Computed values

We ran r²SCAN+rVV10 on TaRhSr2O6 [No. 14] and found that its net magnetic moment μ is 0.00 μB/atom.

We ran PBE on CdPtBa [No. 62] and found that its D_calc is 9.07 g/cm3, its energy relative to the most stable decomposition products is -13 meV/atom, its cohesive energy is 3.36 eV atom⁻¹ and its D(EF) is 0.33 per eV per atom.

When the (11-20) face of Rh5Nb [No. 189] is calculated with PBE, the γ_surf is 2.28 J m⁻².

When MnZnO3 [No. 148] is calculated with r²SCAN+U, the maximum local moment m_max is 2.65 μB, the saturation magnetic polarisation Js is 0.72 T and the min(E_non-FM) − EFM is 5 meV per magnetic atom.

We ran PBEsol on TiTb2N2S2 [No. 64] and found that its weighted surface energy γ̄ (Wulff shape) is 0.62 J m⁻², its percentage area of the main crystallographic form in the equilibrium habit is 59 %, its flatness of the crystal's equilibrium form is 2.81, its elongation ratio of the Wulff shape is 1, its sphericity of the equilibrium crystal shape is 0.73 and its formation energy of a 5-nanometer particle is -1.818 eV atom⁻¹.

We ran VASP (PBEsol with hybrid band edges) on CdTe, doped with 10^17.2 cm⁻³ P, grown at 1000 °C with anion share 0.5 and found that its common logarithm of the number of holes per cubic centimeter is 17.31, its acceptor ionization energy is 0.0498 eV, its log10 of the compensating charge density in cm⁻³ is 16.16 and its thermodynamic supersaturation is -0.593 eV.

When Pb3ZnP5O9N5 [P1] is calculated with r²SCAN, the D_calc is 6.13 g/cm3, the energy relative to the most stable decomposition products is 24 meV/atom and the cohesive energy is 4.82 eV atom⁻¹.

When Li2GeTeO6 [No. 146] is calculated with HSE06, the computed minimum direct band gap is 5.47 eV. Experiment gives it a band gap of 4.65 eV (powder, diffuse reflectance).

We ran our DFT code (PBEsol) on Si: the Si(001) surface with 3 Ge and 1 Si added, structure d23d24 and found that its energy change from the start is -1.72 eV.

We ran r²SCAN+rVV10 on the (110) surface of MoSi2-type Hf2Cu [I4/mmm] and found that its γ_surf is 2.32 J m⁻².

We ran r²SCAN+rVV10 on the (001) face of MgI2 (magnesium iodide) [No. 137] and found that its γ_surf is 0.09 J m⁻².

We ran r²SCAN on the (100) surface of WMo7N12 [C2] and found that its γ_surf is 2.59 J m⁻².